Calculated properties

| Formula | Symmetry | System | Method | Remark | Result | observed |
|---|---|---|---|---|---|---|
| monoclinic Nb<sub>2</sub>S<sub>9</sub> | C2/c | - | HSE06+D3 | - | cell volume per atom 23.2 Å^3/atom | - |
| monoclinic TaNa<sub>3</sub>F<sub>8</sub> | C2/c | - | r²SCAN | - | cell parameter a 11.47 Å; b 5.315 Å; c 11.06 Å; ρ 4.605 g cm⁻³; mean nearest-neighbour (NN) spacing 2.070 Å; lattice parameter β (conventional cell) 120.7 deg | a = 11.52, b = 5.38, c = 11.21 Å (X-ray diffraction, on the paper's own axes) |
| tetragonal CuHgTa | P4/nmm | on the lattice of TaAgCu | r²SCAN | - | DOS near E<sub>F</sub> (about ±0.2 eV) 0.490 states/eV per atom | - |
| orthorhombic Zn<sub>3</sub>MgO<sub>4</sub> | Pmc2<sub>1</sub> | +4.5% shear strain between [010] and [001] | PET-MAD-S 1.6 (machine-learned potential) | - | E<sub>strain</sub> 2.963 meV atom⁻¹; shear stress τ 1.814 GPa | - |
| C24H20O4 | P21/c | at 4 GPa | HSE06+D3(BJ) | - | calculated band gap 0.68 eV | - |
| tetragonal Ir<sub>6</sub>CrTa | P4/mmm | - | MS0 | doubtful: it includes the strain energy of another functional's geometry | formation energy per atom -0.43 eV/atom | - |
| cubic AlPt<sub>7</sub> | Fm-3m | +3% uniaxial strain along [111], other dimensions held | LDA | doubtful: the average over energy may be far from the value at the Fermi level itself, and can even change the other way | DOS near E<sub>F</sub> (about ±0.2 eV) 1.135 states/eV per atom | - |
| trigonal Hg<sub>2</sub>Au<sub>2</sub>Pb<sub>3</sub>Sb<sub>4</sub> | P-3m1 | - | r²SCAN | - | ρ 10.10 g cm⁻³; mean nearest-neighbour (NN) spacing 2.942 Å; cell parameter a 4.676 Å; c 16.54 Å; mean radius of the first coordination shell around the lead site 3.597 Å | - |